At the mBJ level, the barium tin nitride BaSnN₂ in #122 shows an orientationally averaged effective hole mass (harmonic average) of 1.473 m_e.
At the TM level, KCP in Cc (remark: doubtful) shows an orientationally averaged effective hole mass (harmonic average) of 5.156 m_e.
According to r²SCAN, the yttrium molybdenum nitride YMoN₃ in #11 has an orientationally averaged effective hole mass (harmonic average) of 0.751 m_e.
According to r²SCAN, the copper gold vanadium oxide CuAuV₂O₆ in #146 (remark: doubtful: it relaxed to a cell whose proportions differ from the given one's by over 8%) has an orientationally averaged effective hole mass (harmonic average) of 2.357 m_e, a frequency of the highest optical mode at Γ in the computed cell of 745.2 cm⁻¹ and an energy relative to the composition-weighted average of CuVO₃ and AuVO₃ in their R3̄ forms of 42.61 meV/atom.
At the GGA-PBEsol level, the rubidium lithium aluminum hydride Rb₂LiAlH₆ in #164 shows an orientationally averaged effective hole mass (harmonic average) of 0.897 m_e, an arithmetic mean of the Voigt and Reuss shear moduli of 13.48 GPa, a Young's modulus (Voigt–Reuss–Hill average) of 32.98 GPa, an elastic stiffness constant C11 of 42.68 GPa, an elastic stiffness constant C12 of 12.75 GPa and an elastic stiffness constant C13 of -0.74 GPa.
According to r²SCAN+rVV10, Tl₃Ca₃Se₂SCl₃ in #8 has an orientationally averaged effective hole mass (harmonic average) of 0.733 m_e, a frequency of the highest optical mode at Γ in the computed cell of 245.0 cm⁻¹ and an energy relative to the composition-weighted average of CaTlSeCl and CaTlSCl in their R3m forms of -0.271 meV/atom.
According to HSE06, FeCu₂SiS₄ in #121 (remark: not the ground state) has an orientationally averaged effective hole mass (harmonic average) of 0.565 m_e and a largest on-site spin moment of 3.542 μ_B. Experiment gives FeCu2SiS4 (Pmn21) an ordered moment of 2.9 μB (for Fe, give or take 0.1, at 2 K, by neutron diffraction, on a powder).
According to r²SCAN, LaBiAl2O6 in Imm2 has an orientationally averaged effective hole mass (harmonic average) of 1.427 m_e.
According to LDA, H₂AsPZrO₆ in #143 has an orientationally averaged effective hole mass (harmonic average) of 1.463 m_e, an arithmetic mean of the Voigt and Reuss shear moduli of 25.12 GPa, a Young's modulus (Voigt–Reuss–Hill average) of 58.35 GPa, a frequency of the highest optical mode at Γ in the computed cell of 2448 cm⁻¹, an energy relative to the composition-weighted average of H₂P₂ZrO₆ and H₂As₂ZrO₆ in their P3̄ forms of 4.237 meV/atom and a Poisson's ratio νH in the Hill approximation of 0.161.
According to r²SCAN+D4, Na₂KH₂F in #38 has an orientationally averaged effective hole mass (harmonic average) of 1.677 m_e, a frequency of the highest optical mode at Γ in the computed cell of 930.1 cm⁻¹ and an energy relative to the composition-weighted average of K₃H₂F and Na₃H₂F in their I4/mmm forms of 46.03 meV/atom.
According to GGA-PBEsol, SnGeSeTe in R3m has an orientationally averaged effective hole mass (harmonic average) of 0.201 m_e.
At the r²SCAN level, Hg₂SiSeS₃ in #1 shows an orientationally averaged effective hole mass (harmonic average) of 0.753 m_e, a frequency of the highest optical mode at Γ in the computed cell of 504.6 cm⁻¹ and an energy relative to the composition-weighted average of Hg₂SiS₄ and Hg₂SiSe₄ in their I4̄ forms of 1.562 meV/atom.
At the r²SCAN+rVV10 level, IrPO₄ in #109 shows an orientationally averaged effective hole mass (harmonic average) of 1.916 m_e.
According to r²SCAN+D3(BJ), PtPdTiZrSi₂ in #24 has an orientationally averaged effective hole mass (harmonic average) of 0.641 m_e and an energy relative to the composition-weighted average of ZrTiPt₂Si₂ and ZrTiPd₂Si₂ in their P4̄m2 forms of 0.625 meV/atom.
At the r²SCAN-L level, InBaBO₃F₂ in #176 (remark: doubtful) shows an orientationally averaged effective hole mass (harmonic average) of 3.082 m_e.
At the r²SCAN+D3(BJ) level, GaInB₂N₄ in #121 shows an orientationally averaged effective hole mass (harmonic average) of 0.482 m_e.
At the r²SCAN level, AlGa3S4 in C2 shows an orientationally averaged effective hole mass (harmonic average) of 0.669 m_e.
At the GGA-PBEsol level, the bismuth silver gallium sulfide BiAg₂GaS₄ in #82 shows an orientationally averaged effective hole mass (harmonic average) of 0.706 m_e.
At the vdW-DF2 level, Li₅Br₄F in #166 shows an orientationally averaged effective hole mass (harmonic average) of 1.225 m_e.
According to AM05, PbHfGe₂O₈ in #12 has an orientationally averaged effective hole mass (harmonic average) of 1.671 m_e.
According to rVV10, the titanium tungsten oxide TiW₂O₈ in #12 (remark: doubtful) has an orientationally averaged effective hole mass (harmonic average) of 1.635 m_e.
According to GGA-PBEsol, the silver indium gallium sulfide Ag₃In₂GaS₆ in #12 (remark: doubtful: it relaxed to a cell whose proportions differ from the given one's by over 8%) has an orientationally averaged effective hole mass (harmonic average) of 0.712 m_e, a frequency of the highest optical mode at Γ in the computed cell of 385.4 cm⁻¹ and an energy relative to the composition-weighted average of AgGaS₂ and AgInS₂ in their R3̄m forms of 5.464 meV/atom.
At the r²SCAN level, CaMgSbH in P4/nmm shows an orientationally averaged effective hole mass (harmonic average) of 0.459 m_e.
According to TASK, NaRhS2 in R-3m has an orientationally averaged effective hole mass (harmonic average) of 1.319 m_e.
According to r²SCAN, LiZrRuP in F-43m has an orientationally averaged effective hole mass (harmonic average) of 0.637 m_e.
According to r²SCAN, AuLaSrSTe₂ in #63 has an orientationally averaged effective hole mass (harmonic average) of 0.405 m_e.
At the GGA-PBEsol level, the barium tin fluoride Ba₂SnF₈ in #12 (remark: doubtful) shows an orientationally averaged effective hole mass (harmonic average) of 2.678 m_e.
According to GGA-PBEsol, the lithium strontium silver oxide LiSr₂AgO₄ in #123 (remark: doubtful: two programs disagree under PBEsol) has an orientationally averaged effective hole mass (harmonic average) of 0.955 m_e.
According to r²SCAN+SOC, BiMoN3 in Pmc21 has an orientationally averaged effective hole mass (harmonic average) of 0.474 m_e.
At the GGA-PBEsol level, the rubidium zinc aluminum bromide RbZnAlBr₆ in #149 (remark: doubtful) shows an orientationally averaged effective hole mass (harmonic average) of 1.441 m_e.
At the WC level, the strontium tin selenide SrSnSe₂ in #166 shows an orientationally averaged effective hole mass (harmonic average) of 0.296 m_e.
According to WC, Ba2CaF6 in Immm (remark: doubtful) has an orientationally averaged effective hole mass (harmonic average) of 4.118 m_e.